DFT results

HSE06@PBE run on perovskite F3KMg (Pm-3m), gallium atom occupying a magnesium lattice site (GaMg), substitution level 1/8 finished: theoretical widest DOS gap near the Fermi level EF = 5.971 eV, theoretical highest occupied to lowest unoccupied eigenvalue gap = 1.420 eV, total spin magnetic moment of the cell = 1 μ_B, max. atomic spin moment ms = 0.404 μ_B
PBE+U run on GeSi11 (P3m1) finished: theoretical widest DOS gap near the Fermi level EF = 0.330 eV, theoretical highest occupied to lowest unoccupied eigenvalue gap = 0.330 eV
LDA run on Ge3Si3N8 (R3), Al substituting for Si, 1 in 6 finished: theoretical widest DOS gap near the Fermi level EF = 2.593 eV, theoretical highest occupied to lowest unoccupied eigenvalue gap = 0.000 eV
vdW-DF run on Mg3B2O6 (Pnnm), Ca substituting for Mg (site 2 of 2), 1 in 12 finished: theoretical widest DOS gap near the Fermi level EF = 5.495 eV, theoretical highest occupied to lowest unoccupied eigenvalue gap = 5.495 eV
PBE run on vacancy-ordered double perovskite Cl6Cs2Sn, strontium atom occupying a cesium lattice site (SrCs), substitution level 1/8 finished: theoretical widest DOS gap near the Fermi level EF = 2.351 eV, theoretical highest occupied to lowest unoccupied eigenvalue gap = 0.000 eV [expt.: undoped Cl6Cs2Sn (Fm-3m): optical gap = 4.39 eV (powder, UV-vis absorption edge)]
PBE run on GaN5Sr6 (P63/mcm), neutral strontium monovacancy (VSr), 24-site supercell (remark: doubtful) finished: theoretical widest DOS gap near the Fermi level EF = 0.427 eV
PBE0@PBE run on WMo3S6Se2 (P3m1), neutral W-on-Mo antisite (site 2 of 3), 36-atom cell finished: theoretical widest DOS gap near the Fermi level EF = 1.613 eV, theoretical highest occupied to lowest unoccupied eigenvalue gap = 1.613 eV
HSE06 run on CdO4Sc2 (R3m), zinc atom occupying a cadmium lattice site (ZnCd) (4-fold site), substitution level 1/4 finished: theoretical widest DOS gap near the Fermi level EF = 4.758 eV, theoretical highest occupied to lowest unoccupied eigenvalue gap = 4.758 eV
HSE03 run on SeTe11 (P1), neutral interstitial oxygen atom (O_i), 36-site supercell finished: theoretical widest DOS gap near the Fermi level EF = 0.662 eV, theoretical highest occupied to lowest unoccupied eigenvalue gap = 0.662 eV
LDA run on 2H-SiC (P63mc) finished: theoretical widest DOS gap near the Fermi level EF = 2.189 eV, theoretical highest occupied to lowest unoccupied eigenvalue gap = 2.189 eV [expt.: band gap = 3.2 eV (2H)]
HSE06 run on defect chalcopyrite Al2CdTe4 finished: theoretical widest DOS gap near the Fermi level EF = 2.424 eV, theoretical highest occupied to lowest unoccupied eigenvalue gap = 2.424 eV
HSE06 run on MgO (I4/mmm), at a (001) biaxial strain of +0.8% finished: theoretical widest DOS gap near the Fermi level EF = 6.028 eV, theoretical highest occupied to lowest unoccupied eigenvalue gap = 6.028 eV [expt.: unstrained MgO (rock-salt, Fm-3m): band gap = 7.8 eV (approximate)]
HSE06 run on MoO6W (P4mm), nitrogen atom occupying an oxygen lattice site (NO) (next to 1 W), doped with 16.7% nitrogen finished: theoretical widest DOS gap near the Fermi level EF = 0.215 eV, theoretical highest occupied to lowest unoccupied eigenvalue gap = 0.000 eV, total spin magnetic moment of the cell = 1 μ_B, max. atomic spin moment ms = 0.544 μ_B
PBE run on tetragonal YOCl (P4/nmm) finished: theoretical widest DOS gap near the Fermi level EF = 5.124 eV, theoretical highest occupied to lowest unoccupied eigenvalue gap = 5.124 eV
r2SCAN run on β-Ge3N4, oxygen atom occupying a nitrogen lattice site (ON) (site 1 of 2), doped with 3.12% oxygen finished: theoretical widest DOS gap near the Fermi level EF = 2.295 eV, theoretical highest occupied to lowest unoccupied eigenvalue gap = 0.000 eV
PBEsol run on Al2O3 (R3m) finished: theoretical widest DOS gap near the Fermi level EF = 4.071 eV, theoretical highest occupied to lowest unoccupied eigenvalue gap = 4.071 eV [expt.: Al2O3 (phase not stated): band gap = 8.8 eV]
PBE0+D3(BJ) run on SrSi2 (P4132), Ge substituting for Si, 1 in 16 finished: theoretical widest DOS gap near the Fermi level EF = 0.595 eV, theoretical highest occupied to lowest unoccupied eigenvalue gap = 0.595 eV [expt.: undoped SrSi2 (P4332): band gap = 0.04 eV (polycrystal, electrical transport)]
HSE06 run on AlGaIn2O6 (P-6m2), neutral indium monovacancy (VIn), 30-site supercell finished: theoretical widest DOS gap near the Fermi level EF = 2.378 eV, theoretical highest occupied to lowest unoccupied eigenvalue gap = 0.000 eV, total spin magnetic moment of the cell = 3 μ_B, max. atomic spin moment ms = 0.384 μ_B
HSE06@PBE run on monoclinic HfO2 (P21/c) finished: theoretical widest DOS gap near the Fermi level EF = 5.876 eV, theoretical highest occupied to lowest unoccupied eigenvalue gap = 5.876 eV [expt.: band gap = 5.7 eV (monoclinic)]
WC run on orthorhombic MgN2Si (Pna21), antimony atom occupying a silicon lattice site (SbSi), doped with 25% antimony finished: theoretical widest DOS gap near the Fermi level EF = 1.989 eV, theoretical highest occupied to lowest unoccupied eigenvalue gap = 0.000 eV [expt.: undoped MgN2Si (Pna21): band gap = 5.6 eV (X-ray emission and absorption)]
LDA run on GeN8Si2Sn3 (Pm) finished: theoretical widest DOS gap near the Fermi level EF = 1.340 eV, theoretical highest occupied to lowest unoccupied eigenvalue gap = 1.340 eV
r2SCAN run on MgTe (P6422) finished: theoretical widest DOS gap near the Fermi level EF = 2.417 eV, theoretical highest occupied to lowest unoccupied eigenvalue gap = 2.417 eV [expt.: MgTe (zincblende, F-43m): band gap = 3.4 eV (direct, low temperature)]
r2SCAN+rVV10 run on tetragonal O4SrW, phosphorus atom occupying an oxygen lattice site (PO), substitution level 1/16 finished: theoretical widest DOS gap near the Fermi level EF = 1.586 eV, theoretical highest occupied to lowest unoccupied eigenvalue gap = 0.798 eV
HSE06 run on O4SiSn (P-421m) finished: theoretical widest DOS gap near the Fermi level EF = 3.589 eV, theoretical highest occupied to lowest unoccupied eigenvalue gap = 3.589 eV
mBJ run on HgZn3S2Se2 (Pmm2) finished: theoretical widest DOS gap near the Fermi level EF = 1.894 eV, theoretical highest occupied to lowest unoccupied eigenvalue gap = 1.894 eV
mBJ run on MgF2 (Pa-3), S substituting for F, 1 in 16 (remark: doubtful) finished: theoretical widest DOS gap near the Fermi level EF = 5.527 eV [expt.: undoped MgF2 (P42/mnm): band gap = 12.4 eV (reflectance)]
PBEsol run on AlInP2 (Cm), zinc atom occupying an indium lattice site (ZnIn) (site 3 of 3), doped with 11.1% zinc finished: theoretical widest DOS gap near the Fermi level EF = 1.404 eV, theoretical highest occupied to lowest unoccupied eigenvalue gap = 0.000 eV [expt.: In0.5Al0.5P (zincblende random alloy, F-43m): smallest direct gap = 2.6 eV (film, low-temperature optical absorption)]
LDA run on Ga2SSe (P-6m2), phosphorus atom occupying a sulfur lattice site (PS), substitution level 1/8 finished: theoretical widest DOS gap near the Fermi level EF = 0.802 eV, theoretical highest occupied to lowest unoccupied eigenvalue gap = 0.000 eV
RPBE run on zinc-blende CdSe (F-43m) finished: theoretical widest DOS gap near the Fermi level EF = 0.793 eV, theoretical highest occupied to lowest unoccupied eigenvalue gap = 0.793 eV [expt.: band gap = 1.7 eV (zincblende, 300 K)]
LDA run on MoS4W (P-6m2), at a (0001) biaxial strain of +1.6% finished: theoretical widest DOS gap near the Fermi level EF = 0.638 eV, theoretical highest occupied to lowest unoccupied eigenvalue gap = 0.638 eV [expt.: unstrained MoS4W (alloy, P63/mmc): band gap = 1.4 eV (photoluminescence at ambient conditions)]
r2SCAN run on GeN8Si5 (Pm), neutral nitrogen monovacancy (VN) (site 6 of 8), 28-site supercell finished: theoretical widest DOS gap near the Fermi level EF = 1.220 eV, theoretical highest occupied to lowest unoccupied eigenvalue gap = 0.000 eV
HSE03 run on K2NbO6Ta (P4/mmm), neutral interstitial oxygen (O_i), 30-site supercell finished: theoretical widest DOS gap near the Fermi level EF = 1.843 eV, theoretical highest occupied to lowest unoccupied eigenvalue gap = 1.843 eV, total spin magnetic moment of the cell = 2 μ_B, max. atomic spin moment ms = 1.371 μ_B [expt.: undoped KTa0.5Nb0.5O3 (alloy): band gap = 3.6 eV]